DFT results

MgGeTi2O6 (R3), +3% biaxial strain in the (11-20) plane by PBEsol (remark: doubtful) → CBM effective mass 1.79 m_0
Sb2SeTe2, sheet, -0.5% biaxial strain in its plane by PBEsol → electron affinity (EA) 4.26 eV
Zr2N2S (P63/mmc) by PBEsol → calculated lowest direct bandgap 1.568 eV
ordered WS₁.₂₅Se₀.₇₅ (Cm), +1% uniaxial strain along [001] by PBE+D3(BJ) (remark: doubtful: the result may have an error that comes from the set-up or the analysis) → CBM effective mass 0.47 m_0
Sn3Pb3C4Ge2 (P3m1) by r2SCAN+rVV10 → volume 21.2 Å³/atom
monoclinic InGaO₃ (C2/m), +3% biaxial strain in the (010) plane by PBEsol → longest Ga–neighbour distance in the first coordination sphere 1.913 Å, strain perpendicular to the (010) plane -1.822 %
intermetallic CoFe (Cmmm), +1% uniaxial strain along [001] by PET-OMat-S (machine-learned potential) → volume 11.4 Å³/atom [measured: unstrained CoFe (Pm-3m): volume = 11.66 Å³/atom (diffraction)]
LaYAl2O6 (P4/mmm), -0.8% uniaxial strain along [001] by PBEsol → a-axis length 5.282 Å, unit-cell parameter c 3.688 Å, crystallographic density D_x 6.095 g cm⁻³, nearest-neighbor distance averaged over all atoms 2.009 Å, smallest first-neighbour distance of aluminum 1.844 Å, longest Al–neighbour distance in the first coordination sphere 1.868 Å
hexagonal close-packed ruthenium metal, -2.4% biaxial strain in the (10-10) plane by PBE → near-Fermi-level density of states (DOS, window half-width ≈ 0.2 eV) 0.781 states/eV per atom, ⟨v_F⟩ 6.875 10⁵ m/s, strain energy 34.99 meV per atom, average in-plane stress (tensile positive) -17.75 GPa
orthorhombic strontium stannate (Pnma), +2% uniaxial strain along [010] by PBE → volume 13.9 Å³/atom [measured: unstrained SrSnO3 (Pnma): volume = 13.13 Å³/atom (diffraction)]
CdMgSSe (Pmm2) by PET-MAD-S 1.6 (machine-learned potential) → volume 25.7 Å³/atom
Mg₃CdGe₂Si₂N₈ (P1) by PBE → CBM effective mass 0.26 m_0
palladium platinum nickel silicide PdPtNi₂Si₄ (Pm) by PBEsol → volume 13.3 Å³/atom
ordered Mg₀.₇₅Cd₀.₂₅O (Pm-3m), at 1.5 GPa by LDA → calculated band gap 1.11 eV
Nb3WS8 (Imm2) by SCAN (remark: doubtful: it includes the strain energy of another functional's geometry) → formation energy from the elements -1.09 eV atom⁻¹
GaAlO3 (Pm-3m) by PW91 → near-Fermi-level density of states (DOS, window half-width ≈ 0.2 eV) 0.399 states/eV per atom
manganese mercury telluride Mn₅HgTe₆ (P3m1) by PBE → magnetic moment per atom 2.08 μB/atom
ordered Ga₀.₅Al₀.₅As (P3m1), +3.6% biaxial strain in the (0001) plane, other dimensions held by HSE06@PBE → calculated lowest direct bandgap 1.195 eV
titanium tungsten oxide TiWO₅ (I4mm), at 8 GPa by PBEsol → calculated band gap 0.78 eV
ordered MoGe₀.₅Si₁.₅ (Aem2) by r2SCAN → volume 13.8 Å³/atom
ordered Zr₀.₇₅Ti₀.₂₅S₂ (Amm2) by LDA (remark: doubtful: it includes the strain energy of another functional's geometry) → formation energy from the elements -1.40 eV atom⁻¹
IrTe2 (C2/m) by r2SCAN → a-axis length 20.06 Å, b-axis lattice constant 4.028 Å, unit-cell parameter c 5.402 Å, crystallographic density D_x 10.21 g cm⁻³, nearest-neighbor distance averaged over all atoms 2.641 Å, conventional-cell β 90.39 deg [measured: a = 19.945, b = 3.996, c = 5.313 Å (powder XRD, on the paper's own axes); IrTe2 (P-3m1): density = 10.3 g/cm³ (X-ray density)]
scandium aluminum indium nitride Sc₂AlIn₃N₆ (P1), at 2.5 GPa by PBE → volume 14.3 Å³/atom
TaNb₂CN₂ (C2) by WC → calculated band gap 0.00 eV
KSbCuO₃ (Imm2) by SevenNet-0 (machine-learned potential) → volume 14.1 Å³/atom
magnesium thallium iron fluoride MgTl₂FeF₇ (Imma) by PBE+U → formation energy from the elements -2.77 eV atom⁻¹
WSeTe, sheet, +2.4% biaxial strain in its plane by rev-vdW-DF2 → frequency of the lowest Γ-point optical mode (negative values denote imaginary frequencies) 133.7 1/cm
ZnSiO₃ (zinc metasilicate) (Ibam) by PBE → hole effective mass (harmonic mean over directions) 1.619 m_0
zirconium tantalum silicide ZrTa₃Si₄ (Pm), at 2 GPa by r2SCAN → a-axis length 5.037 Å, b-axis lattice constant 3.775 Å, unit-cell parameter c 6.543 Å, crystallographic density D_x 9.964 g cm⁻³, nearest-neighbor distance averaged over all atoms 2.511 Å, average of the 7 shortest interatomic distances from the Ta site 2.654 Å
ordered W₀.₅Mo₀.₅Te₂ (P-3m1), +1.6% biaxial strain in the (0001) plane by LDA → hole effective mass (harmonic mean over directions) 1.346 m_0
manganese aluminum silicide Mn₆AlSi (Pm-3) by SevenNet-l3i5 (machine-learned potential) → formation energy from the elements -0.31 eV atom⁻¹
NaScF₄ (sodium scandium tetrafluoride) (R-3m) by PBE → frequency of the lowest Γ-point optical mode (negative values denote imaginary frequencies) 112.5 1/cm, mean electronic dielectric constant ε_∞ 2.366, isotropically averaged refractive index n(λ → ∞) 1.538, optical birefringence (extraordinary minus ordinary) -0.004 [measured: NaScF4 (hexagonal): refractive index = 1.431 (at 589 nm, in the basal plane)]